| Formula | Space group | System | Functional | Volume [Å³/atom] | expt. |
|---|---|---|---|---|---|
| BaLa2Cu2O6 | I4/mmm | - | DFT-r2SCAN | 14.0 | - |
| LiCuNb2S4 | R-3m | - | DFT-r2SCAN | 15.7 | - |
| ZrAgHg2 | P4/mmm | - | DFT-PBE | 21.2 | - |
| rock-salt AgCl | Fm-3m | - | r²SCAN+rVV10 | 20.8 | volume 21.33 Å³/atom (diffraction) |
| Ba3CaNd8Pd4O20 | Aea2 | no spin | DFT-r2SCAN | 14.9 | - |
| LiB2PS2 | I-4m2 | - | r²SCAN+rVV10 | 13.7 | - |
| Ni3Ir5 | P-4m2 | - | DFT-r2SCAN | 12.9 | - |
| beta-NaVO3 | Pnma | - | DFT-r2SCAN | 13.7 | volume 13.85 Å³/atom (diffraction) |
| Hf4OS | P63/mmc | - | DFT-r2SCAN | 17.3 | - |
| SrNi3Zn2 | Cmmm | - | DFT-r2SCAN | 15.4 | - |
| Li2CaMgF6 | I41/acd | - | DFT-r2SCAN | 11.3 | - |
| LuPtTe | P4/nmm | - | DFT-r2SCAN | 23.6 | - |